Computed values

Compound & Symmetry & System & Theory & Remark & Volume [Å³/atom] & experiment \\
\hline
Al3 Nb1 Pd6 Ta2 & Cmmm, no. 65 & - & DFT-PBEsol & - & 14.9 & - \\
Mg4 Nb1 O4 S1 & I4/m, no. 87 & - & DFT-HSE06 & - & 11.3 & - \\
C1 Ge9 & R3m, no. 160 & -0.8% uniaxial strain along [0001] & DFT-r2SCAN & - & 20.6 & - \\
Ba1 Bi4 Cs4 Sr3 & I-42m, no. 121 & +1.6% biaxial strain in the (001) plane & PET-OMat-S (machine-learned potential) & - & 53.9 & - \\
YScN2 & Pmmn & +0.75% biaxial strain in the (001) plane & DFT-PBEsol & - & 12.9 & - \\
Ge1 Pb1 Si4 & Imm2, no. 44 & - & DFT (LDA) & - & 22.6 & - \\
Pd4PtAg4 & I4/mmm & +1% uniaxial strain along [001] & EAM (force field) & - & 15.6 & - \\
MoN (molybdenum mononitride) & P6₃/mmc, no. 194 & at 3 GPa & DFT-HSE06 & - & 9.7 & MoN (P63mc) at ambient pressure: volume = 10.01 Å³/atom (diffraction) \\
Au2 In1 Ta2 & I4/mmm, no. 139 & - & DFT-r2SCAN & - & 18.8 & - \\
Si5 Sn3 & R3m, no. 160 & at 4 GPa & HSEsol & - & 23.6 & - \\
Ga2 Y1 Zn2 & I4/mmm, no. 139 & - & DFT-r2SCAN & - & 17.9 & - \\
Fe2 Mg1 O3 & C2/m, no. 12 & at 1.5 GPa & N12 & not the ground state & 9.1 & - \\
Ga4P3As & P-43m & - & PBEsol+D3(BJ) & - & 20.7 & - \\
Cd3 Mg2 Se1 Te4 & I-4m2, no. 119 & at 4 GPa & AM05 & - & 30.1 & - \\
NaCl-type cadmium selenide & - & - & PBEsol+SOC & - & 22.3 & CdSe (P63mc): volume = 28.05 Å³/atom (diffraction) \\
Al3 As1 P2 & Imm2, no. 44 & +1.5% biaxial strain in the (100) plane & DFT-PBEsol & - & 21.7 & - \\
HP-bismuth trioxide & P31c, no. 159 & - & r2SCAN+rVV10+SOC & - & 15.6 & Bi2O3 (P-421c): volume = 16.88 Å³/atom (diffraction) \\
Bi2 S2 Sn1 Te2 & R3m, no. 160 & - & rVV10 & - & 30.8 & - \\
Ca₃SiO₅ (tricalcium silicate) & P-43m, no. 215 & - & MACE-MPA-0 (machine-learned potential) & - & 14.0 & Ca3SiO5 (Cm): volume = 13.36 Å³/atom (diffraction) \\
Ge1 Pd1 Ti1 & P-62m, no. 189 & +2.4% biaxial strain in the (0001) plane & DFT (LDA) & - & 15.1 & unstrained Ge1 Pd1 Ti1 (P-62m): volume = 15.52 Å³/atom (293 K, diffraction) \\
Mg3Sc3Pt2 & P-62m & - & r2SCAN+rVV10 & - & 20.3 & - \\
Sn7S2Se2Te3 & R-3m & - & DFT-PBEsol & - & 27.4 & - \\
Ag1 Au1 Se4 & P2/c, no. 13 & - & PET-OMAD-S (machine-learned potential) & - & 22.1 & - \\
Al1 As1 In1 P1 & R3m, no. 160 & +3% biaxial strain in the (0001) plane & GFN1-xTB (tight binding) & - & 24.4 & - \\
Ge1 Rh4 Si1 Ti2 & Cmmm, no. 65 & -0.75% biaxial strain in the (001) plane & DFT-r2SCAN & - & 13.7 & - \\
Cu7Si & Fm-3m & +1% uniaxial strain along [110] & r2SCAN+rVV10 & - & 11.4 & - \\
Cd1 Mg2 Se4 Zn1 & P-4m2, no. 115 & +2% biaxial strain in the (110) plane & DFT-PBEsol & - & 25.9 & - \\
Cd1 N6 & C2, no. 5 & +2.4% uniaxial strain along [100] & r2SCAN+SOC & - & 14.5 & - \\
Ba3 Hf1 O9 Sn1 Ti1 & P3m1, no. 156 & - & DFT-PBEsol & - & 13.6 & - \\
Ga1 In1 N2 & P-4m2, no. 115 & - & DFT (LDA) & - & 13.1 & - \\
AlSnTe3 & P-31m & -2% biaxial strain in the (0001) plane & r2SCAN+rVV10 & - & 31.3 & - \\
Al1 Ga3 Mg2 O8 & Cm, no. 8 & - & MACE-MPA-0+D3(BJ) (machine-learned potential) & - & 9.3 & - \\